Calculated properties

Task: estimate the PET-OMat-S (machine-learned potential) result for BaZrN2 (space group P4/nmm).
Answer: volume 19 Å³/atom

Task: estimate the WC result for MnCoNiAl (space group F-43m).
Answer: density of states within about 0.2 eV of the Fermi level 0.601 states/eV per atom, mean Fermi velocity 3.539 10⁵ m/s, spin polarisation near the Fermi level -17.22 % and largest spin moment on one atom 2.993 μB

Q: What does r2SCAN+D3(BJ) give for Be6S5O (space group P31m) (-0.8% biaxial strain in the (0001) plane) (remark: without LO-TO splitting)?
A: The highest zone-center phonon is 695 cm-1.

Q: What does r²SCAN give for Rh3Si (space group P4/mmm, #123)?
A: The density of states within about 0.2 eV of the Fermi level is 0.775 states/eV per atom, the mean Fermi velocity is 3.920 10⁵ m/s, the spin polarisation near the Fermi level is -37.95 % and the largest spin moment on one atom is 1.071 μB.

Q: What does MACE-MPA-0 (machine-learned potential) give for defect chalcopyrite CdGa2S4 (remark: without LO-TO splitting)?
A: The highest zone-center phonon is 331 cm-1.
As measured, CdGa2S4 (I-4) has a highest zone-centre phonon of 363 cm⁻¹ (single crystal, room-temperature Raman).

Q: What does PET-OMAD-S (machine-learned potential) give for ScHf2B6 (space group P6/mmm, #191)?
A: The shear modulus (Hill average) is 203.9 GPa, the Young's modulus (Hill average) is 463.1 GPa, the elastic constant C11 is 523.4 GPa, the elastic constant C12 is 45.15 GPa, the elastic constant C13 is 103.9 GPa and the elastic constant C33 is 363.5 GPa.

Task: estimate the evGW0@PBEsol result for LiAgHgSiSe3Te (space group P1).
Answer: computed smallest direct gap 1.441 eV

Q: What does r²SCAN give for PbHg2ZnS4 (space group R3m, #160) (in the CdHg2ZnS4 lattice)?
A: The mean distance to the nearest neighbour is 2.452 Å and the mean distance from the Pb site to its 4 nearest neighbours is 2.746 Å.

Q: What does PBEsol give for NaN3 (space group I4/mcm)?
A: The bulk modulus is 32 GPa.
When NaN3 (C2/m) is measured, the bulk modulus is 17.56 GPa (equation of state).

Q: What does r²SCAN give for Re7Os (space group P-6m2, #187)?
A: The volume is 15 Å³/atom.

Task: estimate the rigid-ion Morse (force field) result for cubic perovskite CaSnO3 (space group Pm-3m).
Answer: lowest optical phonon at the zone centre (negative if imaginary) -37.83 cm⁻¹

Task: estimate the PBEsol+D3(BJ) result for MgAl4As4Se (space group R3m, #160).
Answer: formation energy -0.5 eV/atom

Q: What does SevenNet-0 (machine-learned potential) give for Ba2LaRuO6 (space group R-3, #148) (-0.75% isotropic strain within the (0001) plane) (remark: not the ground state)?
A: The lowest optical phonon at the zone centre (negative if imaginary) is -35.82 cm⁻¹.

Q: What does ωB97X give for Ga2B4As3Bi3 (space group P3m1, #156)?
A: The computed band gap is 4.5 eV.

Task: estimate the r²SCAN result for Fe2AuC (space group C2/m, #12) (remark: doubtful: two programs disagree under PBEsol).
Answer: highest zone-centre vibration of the computed cell 661.1 cm⁻¹

Task: estimate the PET-OMat-S (machine-learned potential) result for TiNiSi4 (space group R-3m).
Answer: formation energy -0.3 eV/atom